Computed values

CaCd2PdPt intermetallic [Cmcm]; r2SCAN meta-GGA (remark: without LO-TO splitting); top zone-centre optical mode 207 cm-1
α-Sb2Te3, +1.2% [1-100]/[11-20] shear strain; DFT-LDA (remark: without LO-TO splitting); top zone-centre optical mode 167 cm-1 [observed: unstrained Sb2Te3 (R-3m): highest zone-centre phonon = 166.4 cm⁻¹ (Raman)]
4H-SiC; DFT (PBEsol) (remark: without LO-TO splitting); top zone-centre optical mode 910 cm-1 [observed: SiC (3C (zinc blende), F-43m): highest zone-centre phonon = 797.5 cm⁻¹ (292 K, FTIR reflectance)]
HfSeTe [P3m1]; r2SCAN+D3(BJ) (remark: without LO-TO splitting); top zone-centre optical mode 214 cm-1
Au4Al3 intermetallic [I4/mmm], +1.8% [110]/[001] shear strain; EAM (force field) (remark: doubtful: it relaxed to a cell whose proportions differ from the given one's by over 8%; without LO-TO splitting); top zone-centre optical mode 218 cm-1
Ge4C [R3m]; MACE-MPA-0 (machine-learned potential) (remark: without LO-TO splitting); top zone-centre optical mode 506 cm-1
Ir8PdPt intermetallic [P4/m]; HSE06 hybrid DFT (remark: without LO-TO splitting); top zone-centre optical mode 214 cm-1
L12 TiPd3, -2% isotropic strain within the (001) plane; r2SCAN meta-GGA (remark: without LO-TO splitting); top zone-centre optical mode 230 cm-1
L21 Co2MnGa, -1% isotropic strain within the (111) plane; PET-OMat-S (machine-learned potential) (remark: without LO-TO splitting); top zone-centre optical mode 273 cm-1 [observed: Co2MnGa (Fm-3m): highest zone-centre phonon = 260 cm⁻¹ (film, room-temperature infrared reflectance and transmittance)]
scandium tantalum niobium germanide (Sc2TaNbGe2) [P-4m2]; HSE06 hybrid DFT (remark: without LO-TO splitting); top zone-centre optical mode 254 cm-1
TiSi3C4 [Cm]; MACE-MPA-0 (machine-learned potential) (remark: without LO-TO splitting); top zone-centre optical mode 680 cm-1
Al5AsSb4 [R3m], at p = 1 GPa; r2SCAN meta-GGA (remark: without LO-TO splitting); top zone-centre optical mode 367 cm-1
rubidium cadmium chloride (RbCdCl3) [P6_3/mmc], -0.75% isotropic strain within the (10-10) plane; HSE06 hybrid DFT (remark: without LO-TO splitting); top zone-centre optical mode 253 cm-1
hafnium zinc nitride (Hf2ZnN) [P6_3/mmc]; PET-OMat-S (machine-learned potential) (remark: without LO-TO splitting); top zone-centre optical mode 531 cm-1
Ti2Rh4SiGe [Cmmm], +0.75% isotropic strain within the (001) plane; HSE06 hybrid DFT (remark: without LO-TO splitting); top zone-centre optical mode 369 cm-1
MoV2 intermetallic [Fd-3m]; PET-OMAD-S (machine-learned potential) (remark: without LO-TO splitting); top zone-centre optical mode 445 cm-1
NbIr3 intermetallic [Pm-3m], +2% uniaxial strain parallel to [111]; r2SCAN meta-GGA (remark: without LO-TO splitting); top zone-centre optical mode 177 cm-1
BaInGeH [P3m1]; vdW-DF3-opt2 (remark: without LO-TO splitting); top zone-centre optical mode 954 cm-1
WAlO4 [C2/m], +4.5% shear strain between [100] and [010]; DFT (PBEsol) (remark: without LO-TO splitting); top zone-centre optical mode 875 cm-1
zinc blende BeTe, +0.75% [110]/[001] shear strain; r2SCAN meta-GGA (remark: without LO-TO splitting); top zone-centre optical mode 459 cm-1 [observed: BeTe (F-43m): highest zone-centre phonon = 461 cm⁻¹ (film, Raman scattering)]
rock salt InN [Fm-3m]; PET-OMAD-S (machine-learned potential) (remark: without LO-TO splitting); top zone-centre optical mode 295 cm-1 [observed: InN (F-43m): highest zone-centre phonon = 457 cm⁻¹ (film, Raman scattering)]
AgCa2GaSe4 [I-42m]; DFT (PBEsol) (remark: without LO-TO splitting); top zone-centre optical mode 228 cm-1
Na2ThPbSeS3 [Pm]; HSE06 hybrid DFT (remark: without LO-TO splitting); top zone-centre optical mode 279 cm-1
zinc selenide (ZnSe) [Fm-3m], +2% isotropic strain within the (001) plane; HSE03 (remark: without LO-TO splitting); top zone-centre optical mode 94 cm-1 [observed: unstrained ZnSe (zinc blende, F-43m): highest zone-centre phonon = 205 cm⁻¹ (powder, 300 K, Raman scattering)]